Simulation summary

We ran WC on orthorhombic tantalum tungsten molybdenum nitride TaWMo2N4 [Amm2] and found that its density of electronic states g(E) within roughly 0.2 eV on either side of the Fermi level is 0.428 states/eV per atom.
We ran r2SCAN on tetragonal ThNBr [P4/nmm] ((001) biaxial strain, ε_∥ = -1.5%, ε_⊥ = 0) and found that its energy relative to the unstrained structure is 6.961 meV/atom and its mean in-plane stress σ_∥ (positive = tensile) is -3.416 GPa.
When tetragonal MnSr2O2Cl2 [I4/mmm] ([001] axis strained by +1.6%, remaining dimensions unchanged) is calculated with PET-OMat-S (machine-learned potential), the wavenumber of the lowest-lying optical phonon at the Brillouin zone centre (negative if imaginary) is 78.84 cm^-1.
We ran PBEsol on orthorhombic Sc-Ni-Cu compound Sc3NiCu2 [Cmmm] (ε_biax = -3% in the (001) plane) and found that its wavenumber of the lowest-lying optical phonon at the Brillouin zone centre (negative if imaginary) is 59.03 cm^-1.
We ran r2SCAN+rVV10 on tetragonal Hf-Ni-Al compound Hf4NiAl [I422] and found that its volume is 18.7 A^3/atom.
When Ta2WN3 [Amm2] is calculated with OFR2, the calculated bandgap is 0.00 eV.
We ran r2SCAN on hexagonal Ba-Pd-In compound BaPdIn [P-6m2] and found that its density of electronic states g(E) within roughly 0.2 eV on either side of the Fermi level is 0.802 states/eV per atom, its Fermi-surface average of v_F is 4.528 10⁵ m/s, its direction-averaged Drude plasma frequency is 4.436 eV, its free-carrier plasma energy in the ab plane is 4.819 eV, its c-axis unscreened plasma energy is 3.548 eV and its ρ × λ (directional average) is 15.64 10⁻¹⁶ Ω m².
We ran WC on trigonal barium zirconium lead oxide Ba3Zr2PbO9 [P-3m1] (remark: doubtful) and found that its m_h* (harmonic average over directions) is 1.140 m0.
When tetragonal Sr-Au-Sn compound SrAuSn [P4/nmm] is calculated with HSE06, the bulk modulus is 44 GPa.
When rhombohedral HfWS2Se2 [R3m] is calculated with rVV10, the wavenumber of the lowest-lying optical phonon at the Brillouin zone centre (negative if imaginary) is 20.55 cm^-1.
We ran AM05 on orthorhombic magnesium mercury sulfide Mg3HgS4 [Cmmm] and found that its volume is 18.7 A^3/atom.
When rhombohedral Ba-Ga-Al compound Ba2GaAl [R3m] is calculated with PBEsol, the bulk modulus is 19 GPa.
When trigonal Fe-Ir compound FeIr2 [P-3m1] is calculated with PBEsol, the volume is 13.2 A^3/atom.
We ran AM05 on Al3BAs3Sb [P3m1] (on the lattice of Al3BP3Sb) and found that its density of electronic states g(E) within roughly 0.2 eV on either side of the Fermi level is 0.132 states/eV per atom.
We ran r2SCAN on cubic Li3AsSe4 [P-43m] and found that its Tr(κ_L)/3 at 300 K is 4.396 W/(m K) and its Tr(κ_L)/3 at 300 K with zero isotopic mass variance is 4.564 W/(m K).
We ran PBEsol on tetragonal magnesium zinc selenide MgZnSe2 [P-4m2] (remark: without LO-TO splitting) and found that its highest Γ-point phonon frequency is 303 cm^-1.
We ran PBEsol on trigonal HgPbSeTe [P3m1] and found that its volume is 36.4 A^3/atom.
When TaPt [P4/nmm] is calculated with r2SCAN, the density of electronic states g(E) within roughly 0.2 eV on either side of the Fermi level is 0.430 states/eV per atom, the Fermi-surface average of v_F is 5.604 10⁵ m/s, the direction-averaged Drude plasma frequency is 5.222 eV, the free-carrier plasma energy in the ab plane is 5.716 eV, the c-axis unscreened plasma energy is 4.057 eV and the ρ × λ (directional average) is 12.38 10⁻¹⁶ Ω m².
When orthorhombic titanium hafnium tungsten nitride TiHfW2N4 [Pmm2] is calculated with LDA, the density of electronic states g(E) within roughly 0.2 eV on either side of the Fermi level is 0.360 states/eV per atom and the maximum local spin moment is 0.000 μB.
When cubic Sc-Rh-Ni-Cu compound ScRhNiCu [F-43m] is calculated with mBEEF, the ΔE_f is -0.41 eV/atom.
We ran N12-SX on chalcopyrite CuInS2 [I-42d] (+1% biaxial strain in the (001) plane) and found that its volume is 21.5 A^3/atom. In the lab, unstrained CuInS2 (I-42d) shows a volume of 21.04 Å³/atom (diffraction).
When β-AlAgO2 (+1.5% uniaxial strain parallel to [001]) is calculated with r2SCAN, the longest O bond length in the first coordination shell is 1.764 Å and the avg. transverse strain ε_T is -0.585 %.
When monoclinic AlGaZnS2O2 [C2] (ε_biax = -1% in the (001) plane) is calculated with HSE06, the wavenumber of the lowest-lying optical phonon at the Brillouin zone centre (negative if imaginary) is 109.1 cm^-1.
When MgVO3 [Cmcm] (+1.6% biaxial strain in the (100) plane) is calculated with HISS (remark: without LO-TO splitting), the highest Γ-point phonon frequency is 1023 cm^-1.
We ran r2SCAN on hexagonal Lu-Cu-Al compound LuCuAl [P63mc] (constrained to the LuCuSn lattice) and found that its density of electronic states g(E) within roughly 0.2 eV on either side of the Fermi level is 0.526 states/eV per atom, its direction-averaged Drude plasma frequency is 5.488 eV, its free-carrier plasma energy in the ab plane is 4.609 eV, its c-axis unscreened plasma energy is 6.919 eV, its ρ × λ (directional average) is 11.62 10⁻¹⁶ Ω m² and its (ρλ)_ab is 15.86 10⁻¹⁶ Ω m².
We ran MN15-L on orthorhombic SO2 [Ama2] and found that its calculated direct gap E_g,dir is 5.714 eV.
When cubic Ti-Zr-Mo compound TiZrMo4 [F-43m] is calculated with MS2, the density of electronic states g(E) within roughly 0.2 eV on either side of the Fermi level is 0.558 states/eV per atom.
We ran SevenNet-0 (machine-learned potential) on tetragonal In-Pb compound InPb [P4/mmm] (remark: without LO-TO splitting) and found that its highest Γ-point phonon frequency is 65 cm^-1.
When Ca4TeSF4 [C2/m] is calculated with SevenNet-0 (machine-learned potential), the bulk modulus is 48 GPa.
We ran PBEsol on tetragonal potassium cesium niobium oxide K2CsNbO4 [I-4] (remark: doubtful) and found that its m_h* (harmonic average over directions) is 3.710 m0.
When MgSnN2 [I-42d] is calculated with PET-MAD-S 1.6 (machine-learned potential), the elastic constant C44 is 105.9 GPa, the ν_VRH is 0.281, the longitudinal wave velocity of the polycrystalline aggregate is 6.595 km/s, the polycrystalline transverse sound velocity is 3.641 km/s and the Debye temperature from elastic constants is 501.1 K.
When rhombohedral lanthanum titanium nitride LaTiN2 [R-3m] is calculated with PET-MAD-S 1.6 (machine-learned potential), the ΔE_f is -1.60 eV/atom.